r²SCAN+rVV10 run on A15 V3Si (Pm-3n) finished: bulk modulus = 210 GPa; vs expt.: bulk modulus 171 GPa (300 K)